DFT results

With r²SCAN shifted to the HSE06 gap, we obtain for NaSb3O4Cl2 in Amm2, orthorhombic an a-axis refractive index at 589 nm of 2.35, a refractive index at 589 nm for light polarized along b of 2.35 and a refractive index at 589 nm for light polarized along c of 2.20. With HSE06, we obtain for UTiCl6 in C2/m, monoclinic a maximum magnitude of the atomic-sphere moment μ(U) of 2.06 μ_B and a maximum magnitude of the atomic-sphere moment μ(Ti) of 1.36 μ_B. With r²SCAN+rVV10, we obtain for Cs2Br3Cl6 in C2/c, monoclinic a mean Bader charge on cesium atoms of 0.88 e, a mean Bader charge on bromine atoms of 0.27 e and a mean Bader charge on chlorine atoms of -0.43 e. With r²SCAN shifted to the HSE06 gap, we obtain for K5ReO6 in C2/m, monoclinic a refractive index at 589 nm for light polarized along b of 1.98, a refractive index at 589 nm in a direction 5° from the a axis of 1.98 and a refractive index at 589 nm approximately along c* of 2.00. With r2SCAN, we obtain for Co2RhS4 in Imma, orthorhombic a conduction-band effective mass of 0.98 m0. With r2SCAN, we obtain for Ba3Ca2Au4 in C2/m, monoclinic an unscreened intraband plasma energy of 2.31 eV, a minimum principal-axis bare plasma energy ħω_p,min of 2.03 eV, a lowest plasmon energy ħω_pl of 2.77 eV, a width of the transparent window on the high-energy side of the plasmon of 0.00 eV, a localized surface plasmon resonance quality factor −ε1/ε2 at 633 nm of 1.1 and a solar absorptance at zero transmittance of 40 %. Calculations on Na2RuH6 in Cmcm, orthorhombic with r2SCAN yield an energy above the ground-state hull of 67 meV per atom, an E_coh of 2.70 eV per atom and a crystallographic density Dx of 3.26 g/cm3. With r²SCAN+rVV10, we obtain for Nb2NiSe6 in C2/m, monoclinic an electronic density of states at the Fermi level N(EF) of 0.20 per eV per atom. With r²SCAN+rVV10, we obtain for C12H28O4P2PtS4 in P-1, triclinic an E_coh (SOC) of 4.19 eV per atom. With r2SCAN, we obtain for manganese metal in R3c, rhombohedral a plasma energy of 1.17 eV, a √⟨v_F²⟩ of 1.23 ×10⁵ m/s, a ρ0λ product of 48.7 ×10⁻¹⁶ Ω m², a smallest intraband plasma frequency of 1.13 eV, a maximum plasma energy ħω_p of 1.26 eV and a resistivity–mean free path product along the best axis of 43.8 ×10⁻¹⁶ Ω m². With r²SCAN+rVV10, we obtain for BaScAs in P4/nmm, tetragonal a magnetic moment per atom of 0.3 μB per atom. Calculations on Mn3Sb5O9I3 in P-1, triclinic with r²SCAN+U+rVV10 yield a mean Bader charge on manganese atoms of 1.49 e, a mean Bader charge on antimony atoms of 1.88 e, a mean Bader charge on oxygen atoms of -1.33 e and a mean Bader charge on iodine atoms of -0.62 e. With r²SCAN+U, we obtain for SrCuV2O7 in Pnma, orthorhombic an enthalpy of formation of -2.4 eV per atom. Calculations on Hf2ZnN in P63/mmc with r2SCAN yield a Hf 5d contribution to N(EF) in states per eV per Hf atom of 0.55, a Zn 3d contribution to N(EF) in states per eV per Zn atom of 0.020 and a N 2p contribution to N(EF) in states per eV per N atom of 0.072. With HSE06, we obtain for SrCa3Te4 in Cmmm a computed smallest direct band-gap energy Eg,dir of 2.31 eV, a computed electronic band gap Eg with SOC included of 2.01 eV and a computed minimum direct band gap with spin-orbit coupling of 2.01 eV. With r²SCAN+rVV10, we obtain for Na2PaNp2Se6 in C2/m, monoclinic a computed electronic band gap of 0.8 eV. With r2SCAN, we obtain for Tl2BaTa2O7 in I4/mmm, tetragonal a valence-band separation Ev1 − Ev2 of 0.00 eV. With r²SCAN+rVV10, we obtain for Ba3InAs3 in Pnma, orthorhombic a cell volume per atom of 33 Å³ per atom. Experiment gives Ba3InAs3 (Pnma) a volume of 32.86 Å³/atom (diffraction). Calculations on Sc2SnGe in P21/m with r2SCAN yield a Sc 3d orbital occupancy per atom of 1.9, a barycentre of the filled part of the Sc 3d band referenced to the Fermi energy of -1.71 eV, a Sn 5s orbital occupancy per atom of 1.4, a barycentre of the filled part of the Sn 5s band referenced to the Fermi energy of -7.81 eV, a Sn 5p orbital occupancy per atom of 3.0 and a barycentre of the filled part of the Sn 5p band referenced to the Fermi energy of -2.81 eV. Calculations on YSc2InC in P4/mmm, tetragonal with r2SCAN yield an interband ε2 at 3 eV of 11 and an interband ε2 at 5 eV of 6.9. Calculations on Ir-193 Moessbauer spectrometry of MgHfIrIn in P4mm, tetragonal with r2SCAN yield an isomeric shift of iridium referred to Ir metal of 0.79 mm/s. Calculations on WTeSe in P-6m2, hexagonal with r²SCAN+rVV10 yield an enthalpy of formation of -0.3 eV per atom. Calculations on ZrInBi in P4/nmm, tetragonal with r²SCAN+rVV10 yield a shear elastic modulus of 37.0 GPa, a Young modulus of 92.3 GPa, a Poisson ratio (ν) of 0.25, a crystallographic density Dx of 8.97 g/cm3, a B of 60.5 GPa and a universal anisotropy index A^U of 0.97. Calculations on Sr4BiAs2 in I-42d, tetragonal with r²SCAN+rVV10 yield a 11 component of the elastic stiffness tensor in Voigt notation of 69.5 GPa, a 12 component of the elastic stiffness tensor in Voigt notation of 21.7 GPa, a 13 component of the elastic stiffness tensor in Voigt notation of 17.2 GPa, a 33 component of the elastic stiffness tensor in Voigt notation of 86.9 GPa, a 44 component of the elastic stiffness tensor in Voigt notation of 14.7 GPa and a 66 component of the elastic stiffness tensor in Voigt notation of 7.3 GPa. Calculations on WAlGe in F222, orthorhombic with r2SCAN yield a mean Bader charge on tungsten atoms of -0.99 e, a mean Bader charge on aluminum atoms of 1.70 e and a mean Bader charge on germanium atoms of -0.71 e. With r²SCAN+U, we obtain for Ce3CCl5 in C2/c, monoclinic an electric field gradient Vzz at C of 0.54 ×10²¹ V/m² and a ηQ(C) of 0.16. Calculations on MgICl in C2/m with r²SCAN+rVV10 yield an electric field gradient Vzz at Mg of 0.33 ×10²¹ V/m², a ηQ(Mg) of 0.99, an absolute value of the nuclear quadrupole coupling constant of magnesium of 1.57 MHz, a highest Mg NQR frequency of 0.416 MHz, an electric field gradient Vzz at I of -3.79 ×10²¹ V/m² and a ηQ(I) of 1. With r²SCAN+rVV10, we obtain for Na2LiPuBr6 in R3 a modulus of the Pu atomic spin moment with SO coupling of 4.63 μ_B and a total spin moment M_spin with spin–orbit coupling (SOC) of 4.86 μB per formula unit. With r2SCAN, we obtain for KLiSe in P4/nmm, tetragonal a valence-band separation Ev1 − Ev2 of 0.00 eV. With r2SCAN, we obtain for W3Mo9Ge4 in Pm, monoclinic a mean Bader charge on tungsten atoms of 0.12 e, a mean Bader charge on molybdenum atoms of 0.22 e and a mean Bader charge on germanium atoms of -0.59 e. Calculations on AgAu2Zn5 in I4/mmm, tetragonal with r2SCAN yield an electronic density of states at the Fermi level N(EF) of 0.23 per eV per atom. With r²SCAN+rVV10, we obtain for Ba6Ag2AuI3 in C2/m, monoclinic a Ba 5p orbital occupancy per atom of 6.0, a barycentre of the filled part of the Ba 5p band referenced to the Fermi energy of -14.68 eV, an Ag 4d orbital occupancy per atom of 9.9, a barycentre of the filled part of the Ag 4d band referenced to the Fermi energy of -5.24 eV, an Au 5d orbital occupancy per atom of 9.8 and a barycentre of the filled part of the Au 5d band referenced to the Fermi energy of -4.88 eV.